Computed values

vdW-DF-C09 gives willemite-II silicon nitride a volume of 9.8 Å³/atom. Measurements on Si3N4 (P63/m) find a volume of 10.39 Å³/atom (200 K, diffraction).